Calculated properties

In the lab, unstrained S2Ta (2H, P63/mmc) shows a highest zone-centre phonon of 400 cm⁻¹ (Raman spectroscopy).
Q: What does r2SCAN+D3(BJ) give for 1T-S₂Ta (biaxial ε∥ = +2.4%, (0001) plane) (remark: without LO-TO splitting)?
A: The highest zone-center phonon frequency is 370 cm⁻¹.

In the lab, unstrained ZnS (4H, P63mc) shows a band gap of 3.85 eV.
Q: What does B3PW91 give for 4H-ZnS (P63mc) (+4.5% shear strain between [1-100] and [11-20])?
A: The calculated smallest direct gap is 3.606 eV.

Task: estimate the DFT-r2SCAN result for AgPd (P4/nmm) (2 + 2 superlattice).
Answer: resistivity at 300 K 3.8 μΩ cm

Q: What does rVV10 give for S₂Se₂SnZr (Pm, #6) (external pressure of 6 GPa)?
A: The lowest optical phonon at the zone centre (negative if imaginary) is 55.62 cm⁻¹.

Task: estimate the PET-MAD-S 1.6+D3(BJ) (machine-learned potential) result for Mg₄RbSb₃ (R3̄m, #166).
Answer: elastic constant C44 21.06 GPa, Poisson's ratio (Hill average) 0.230, longitudinal speed of sound in a polycrystal 3.900 km/s, transverse speed of sound in a polycrystal 2.310 km/s and elastic Debye temperature 243.7 K

Q: What does r2SCAN+D3(BJ) give for CdZn3Se4 (R3m) (+2.4% biaxial strain in the (11-20) plane)?
A: The volume is 24.5 Å³ per atom.

Q: What does DFT-PBEsol give for C₄MoRuTi₂ (P2/m, #10) (remark: without LO-TO splitting)?
A: The highest zone-center phonon frequency is 736 cm⁻¹.

Q: What does WC give for tetragonal perovskite O₃PbTi (-0.75% strain applied along the [110] axis) (remark: doubtful: it relaxed to a cell whose proportions differ from the given one's by over 8%)?
A: The calculated band gap is 1.68 eV.

Q: What does DFT-r2SCAN give for MgRhAgGa (F-43m)?
A: The density of states within about 0.2 eV of the Fermi level is 0.434 states/eV per atom, the mean Fermi velocity is 7.628 10⁵ m/s, the Drude plasma energy (mean over directions) is 7.070 eV and the resistivity times mean free path, ρλ (mean over directions) is 8.526 10⁻¹⁶ Ω m².

Q: What does PBEsol+DMFT give for C₂NbV₂ (R3̄m, #166)?
A: The largest lasting moment of a d shell in the paramagnet is 0.125 μB, the largest instantaneous moment of a d shell is 1.769 μB and the mass enhancement of the quasiparticles is 1.200.

In the lab, OZn (P63mc) shows a volume of 11.90 Å³/atom (293 K, diffraction).
Task: estimate the DFT-r2SCAN result for OZn (P3m1, #156).
Answer: volume 11.8 Å³ per atom

Task: estimate the DFT (LDA) result for ordered PbCdS₁.₅Te₀.₅ (Cm, #8) (+1.6% strain applied along the [010] axis) (remark: doubtful: it relaxed to a cell whose proportions differ from the given one's by over 8%).
Answer: energy relative to the unstrained cell 1.268 meV/atom and uniaxial stress, positive in tension 1.079 GPa

Task: estimate the AM05 result for O₆V₂Zn (C2, #5) (remark: doubtful: it includes the strain energy of another functional's geometry).
Answer: formation energy -2.10 eV per atom

Q: What does PET-OMat-S (machine-learned potential) give for orthorhombic GePt (biaxial ε∥ = +1.5%, (001) plane)?
A: The energy relative to the unstrained cell is 4.621 meV/atom and the mean in-plane stress, positive in tension is 2.793 GPa.

Experimentally, AlAu2 (phase not stated) has a band gap of 0 eV (metallic, no gap).
Q: What does DFT-HSE06 give for MoSi2-type AlAu₂ (I4/mmm, #139)?
A: The calculated band gap is 0.00 eV.

Q: What does DFT-PBEsol give for C₂SeSnTi₄ (P6̄m2, #187) (same cell size and shape as Zr₄SnC₂Se)?
A: The resistivity at 300 K is 47.1 μΩ cm.

Task: estimate the HSE06+D3(BJ) result for Hg₂I₂Sb (P1̄, #2).
Answer: formation energy -0.43 eV per atom

Task: estimate the PET-OMAD-S+D3(BJ) (machine-learned potential) result for ordered In₀.₅Ga₀.₅S₀.₂₅Te₀.₇₅ (P3m1, #156) (biaxial ε∥ = +3%, (0001) plane).
Answer: lowest optical phonon at the zone centre (negative if imaginary) 12.49 cm⁻¹

Task: estimate the DFT-r2SCAN result for AsLuS₂ (Cm, #8).
Answer: bulk modulus 29 GPa

Task: estimate the PET-OMAD-S (machine-learned potential) result for Mo₂Nb₃ (I4/mmm, #139) (remark: without LO-TO splitting).
Answer: highest zone-center phonon frequency 234 cm⁻¹

Q: What does DFT-r2SCAN give for Hf2ZrGa3 (Cmmm) (+2.25% biaxial strain in the (001) plane)?
A: The density of states within about 0.2 eV of the Fermi level is 0.641 states/eV per atom, the energy relative to the unstrained cell is 10.29 meV/atom and the mean in-plane stress, positive in tension is 3.888 GPa.

Task: estimate the DFT-HSE06 result for HfVSi2O7 (C2).
Answer: calculated band gap 3.39 eV

Q: What does DFT-r2SCAN give for AlBiCdS (R3m, #160)?
A: The volume is 28.6 Å³ per atom.

Q: What does DFT-HSE06 give for Ni3C (R-3c) (+1.2% biaxial strain in the (0001) plane)?
A: The lowest optical phonon at the zone centre (negative if imaginary) is 133.3 cm⁻¹.